| Crystal | Symmetry | Theory | Remark | Computed electronic band gap [eV] | observed |
|---|---|---|---|---|---|
| tetragonal H₅Li₄Tc | I4/m | HSE06 | - | 2.06 | - |
| tetragonal B₅Pd₁₄Y₂ | I4₁/amd | r2SCAN | - | 0.00 | - |
| monoclinic Br₂I₂Na₂Sr | C2/m | r2SCAN+rVV10 | - | 3.84 | - |
| Li4BeBr6 | Cc | HSE06 | - | 6.05 | - |
| AuSnIrSe3 | Cmcm | HSE06 | - | 0.00 | - |
| orthorhombic Br₃Cs₂FPb | Immm | HSE06 | - | 3.26 | - |
| Rb5UO5 | C2/m | r2SCAN+U | - | 0.00 | - |
| monoclinic BiRbS₃Zn | P2₁/m | HSE06 | - | 2.73 | - |
| BiZnInS4 | Imma | HSE06 | - | 1.24 | - |
| Sr3Pd2Zn2P4 | P-3m1 | r2SCAN | - | 0.00 | - |
| rhombohedral AcO₆Ra₂Ru | R3̄ | HSE06 | - | 2.51 | - |
| tetragonal FFeO | I4₁/a | HSE06 | - | 3.67 | - |
| tetragonal As₂CsMnRh | I4̄m2 | HSE06 | - | 0.00 | - |
| HT-clinoenstatite MgO₃Si | - | GW (G0W0@r2SCAN) | - | 8.26 | MgO3Si (enstatite, Pbca): band gap 8.8 eV (300 K, normal-incidence specular reflectance) |
| trigonal F₆Hg₃Se₂Zr | P3̄m1 | HSE06 | - | 4.46 | - |
| tetragonal LiNSTh | P4/nmm | HSE06 | - | 3.10 | - |
| monoclinic CuOP₂Y₂ | C2/m | HSE06 | - | 0.39 | - |
| monoclinic Ba₄Co₃GdO₁₂ | Cm | r2SCAN+U | - | 0.59 | - |
| trigonal C₂Sc₃Se₂Y | P3m1 | HSE06 | - | 0.19 | - |
| La2Ag2O2TeSe | P4mm | GW (G0W0@r2SCAN) | - | 2.25 | - |
| rhombohedral Ba₂BiCaO₆ | R3̄ | r2SCAN | - | 0.00 | - |
| apatite-type BrO₁₂P₃Sr₅ | - | HSE06 | - | 6.71 | - |
| trigonal Eu₂S₃Tl | P3̄m1 | HSE06 | - | 0.00 | - |
| Ba2CdTeO6 | R-3 | r2SCAN | - | 1.93 | Ba2CdTeO6 (I4/m): band gap 3.3 eV (powder, diffuse reflectance) |
| rhombohedral I₂SnTb₂ | R3̄m | HSE06 | 4f levels left out | 0.22 | - |
| trigonal BiCaSbZn₂ | P3m1 | HSE06 | - | 0.00 | - |
| half-Heusler LiSbZn | - | HSE06 | - | 1.41 | - |
| tetragonal H₅Na₃Pd | P4/mbm | HSE06 | - | 3.42 | - |
| tetragonal AuNb₇ | P4/mmm | r2SCAN | - | 0.00 | - |
| triclinic CuF₆Zr | P1̄ | HSE06 | - | 4.72 | - |
| cubic CdCl₆Cs₂Sn | Fm3̄m | HSE06 | - | 2.59 | - |
| tetragonal Ca₂CrF₆ | P4₂/mnm | r2SCAN+U | - | 1.82 | - |